First-principles data

When a neutral Ir-on-Mo antisite (next to 4 Ir and 10 Mo) in Mo12Ir2PtAl (space group Pmm2) (32-atom cell) is calculated with r2SCAN+D3(BJ)-ATM+SOC, the D(E) averaged from about 0.4 eV below to about 0.4 eV above E_F is 0.761 states/eV per atom.
We ran DFT-PBEsol on a neutral vacancy on the Pt sublattice (V_Pt) (site 3 of 3) in intermetallic La2Pt4AuSn3 (space group P-4m2) (cell size N_atoms = 30) and found that its D(E) averaged from about 0.4 eV below to about 0.4 eV above E_F is 0.617 states/eV per atom.
We ran DFT (r2SCAN) on a neutral H vacancy in CaZnAsH (space group R-3m) (56-atom cell) and found that its total magnetization of the cell is 1 μB and its largest on-site spin moment is 0.114 μB.
We ran hybrid DFT (HSE06) on the (0 1 0) face of mercury zinc selenide HgZn2Se3 (space group Cc) (t_film = 12.3 Å) and found that its ionization potential (IP) is 6.1 eV.
When intermetallic Ca2Mg10AlGa3 (space group C2) is calculated with PET-OMat-S (machine-learned potential), the isotropic shear modulus μ (Hill approximation) is 22.59 GPa, the polycrystalline Young's modulus (Hill) is 56.59 GPa, the maximum zone-centre vibrational frequency of the computational cell is 305.2 cm⁻¹, the VRH Poisson's ratio is 0.253, the longitudinal wave velocity of the polycrystalline aggregate is 5.245 km/s and the polycrystalline shear wave velocity is 3.017 km/s.
We ran r2SCAN+SOC on the (11-20) face of dihafnium sulfide (Hf2S) (space group P-3m1) (t_film = 10.3 Å) (remark: doubtful: it includes the strain energy of another functional's geometry) and found that its surface energy is 1.9 J/m².
We ran DFT (LDA) on the (0 1 0) face of strontium trisulfide (SrS3) (space group Aea2) (t_film = 12.1 Å) (remark: doubtful: it includes the strain energy of another functional's geometry) and found that its surface energy is 0.4 J/m².
We ran hybrid DFT (HSE06) on a Cd-for-Lu substitution (Cd_Lu) in M'-lutetium tantalate (sublattice concentration 1/4) and found that its theoretical maximum bandgap in the neighbourhood of the Fermi energy is 5.032 eV, its theoretical ε(lowest unoccupied) − ε(highest occupied) is 0.000 eV, its total magnetization of the cell is 1 μB and its largest on-site spin moment is 0.171 μB.
We ran DFT (r2SCAN) on a S-for-Te substitution (S_Te) in Ag3TaSe2Te2 (space group Cmm2) (sublattice concentration 1/8) and found that its a-axis length is 8.702 Å, its lattice constant b is 9.149 Å, its lattice parameter c is 6.303 Å, its average bond length at the dopant site (4 nearest neighbors) is 2.496 Å and its volume change per atom is -1.163 %.
We ran DFT (r2SCAN) on a neutral vacancy on the Ga sublattice (V_Ga) (site 4 of 4) in Ga2AlP2As (space group Pmm2) (24-atom simulation cell, with respect to the elemental phases) (remark: doubtful: the cell isn't fully relaxed) and found that its E_form is 4.8 eV.
When a Ge-for-O substitution (Ge_O) in 3R-silver gallium oxide (sublattice concentration 1/14) is calculated with CAM-B3LYP, the theoretical maximum bandgap in the neighbourhood of the Fermi energy is 1.500 eV. In the lab, undoped AgGaO2 (3-layer polytype, R-3m) shows a band gap of 2.5 eV (powder, diffuse reflectance).
When the (0 1 0) face of germanium disulfide (GeS2) (space group Fdd2) (t_film = 9.4 Å) is calculated with DFT (r2SCAN), the ionization potential (IP) is 6.5 eV.